crystal; space group; functional; result; measured
MgZn2S3; Cmc21, #36; first-order quasi-harmonic phonons in HSE06 (with r²SCAN's k-mesh correction); "volume at 300 K with vibrations by HSE06 21.04 Å³ per atom; share of the positive part of the expansion at 300 K that modes with a negative Grüneisen parameter cancel, by HSE06 16 %"; -
MgGeAs2 (magnesium germanium diarsenide); I-42d, #122; first-order quasi-harmonic phonons in HSE06 (with r²SCAN's k-mesh correction); "volume at 300 K with vibrations by HSE06 24.84 Å³ per atom; share of the positive part of the expansion at 300 K that modes with a negative Grüneisen parameter cancel, by HSE06 26 %"; -
MgZn3O4; Cm, #8; first-order quasi-harmonic phonons in HSE06 (with r²SCAN's k-mesh correction); "volume at 300 K with vibrations by HSE06 12.01 Å³ per atom; share of the positive part of the expansion at 300 K that modes with a negative Grüneisen parameter cancel, by HSE06 15 %"; -
FeN; F-43m; hybrid HSE06, at 300 K with vibrations; volume at 300 K with vibrations by HSE06 11.42 Å³ per atom; volume = 9.99 Å³/atom (diffraction)
CaRu2C2; Fddd, #70; first-order quasi-harmonic phonons in HSE06 (with r²SCAN's k-mesh correction); "volume at 300 K with vibrations by HSE06 13.36 Å³ per atom; share of the positive part of the expansion at 300 K that modes with a negative Grüneisen parameter cancel, by HSE06 0.00 %"; -
B2 nickel monoaluminide; Pm-3m, #221; first-order quasi-harmonic phonons in HSE06 (with r²SCAN's k-mesh correction); "volume at 300 K with vibrations by HSE06 11.93 Å³ per atom; share of the positive part of the expansion at 300 K that modes with a negative Grüneisen parameter cancel, by HSE06 0.00 %"; volume = 11.96 Å³/atom (diffraction)
MgHfO3 (magnesium hafnate); R3c, #161; first-order quasi-harmonic phonons in HSE06 (with r²SCAN's k-mesh correction); "volume at 300 K with vibrations by HSE06 11.50 Å³ per atom; share of the positive part of the expansion at 300 K that modes with a negative Grüneisen parameter cancel, by HSE06 0.00 %"; -
Ti2Si; I4/mcm, #140; first-order quasi-harmonic phonons in HSE06 (with r²SCAN's k-mesh correction); "volume at 300 K with vibrations by HSE06 15.40 Å³ per atom; share of the positive part of the expansion at 300 K that modes with a negative Grüneisen parameter cancel, by HSE06 0.00 %"; -